First-principles data

Compound	Symmetry	System	lab value	Theory	Remark	Result
ordered HgBr0.5I0.5	P42cm, tetragonal	-	-	r2SCAN	-	DOS within ~0.2 eV of EF 0.937 states/eV per atom
GeMg3N3	R-3, rhombohedral	-	-	PBEsol	without LO-TO splitting	top zone-centre optical mode 735 cm-1
F6FeLi	R-3, rhombohedral	on the lattice of LiOsF6	-	DD-PBE0	-	largest single-site spin moment (m_max) 2.830 μB
Mg2PbSiSb4	I-4	-0.8% biaxial strain in the (001) plane	-	optB88-vdW	-	strain-induced change in total energy 0.616 meV/atom; mean biaxial stress (tension positive) -0.362 GPa
CGe3Hf2Pb2	Pmm2, orthorhombic	-	-	HSE06	without LO-TO splitting	top zone-centre optical mode 615 cm-1
AsS2	P21, monoclinic	-	a = 7.916, b = 9.937, c = 7.118 Å (on the paper's own axes)	r2SCAN+D3(BJ)	-	a 7.162 Å; lattice parameter b 10.02 Å; unit-cell edge length c 7.922 Å; calculated density 3.383 g/cc; ⟨dNN⟩ 2.179 Å; β (conventional cell) 106.1 deg
NaCa2SbO	P4/mmm	-	-	PBEsol	doubtful	⟨ε∞⟩ 10.66; average lattice thermal conductivity at room temperature 5.107 W/mK; κL (⊥ c, 300 K) 5.350 W/mK; κL,c(300 K) 4.622 W/mK; mean phonon thermal conductivity κph at room temperature, excluding phonon-isotope scattering 5.160 W/mK; n∞ (orientational average) 3.266
HfTi2GaB	P4/mmm	-	-	PBEsol	-	ΔEf -0.41 eV atom⁻¹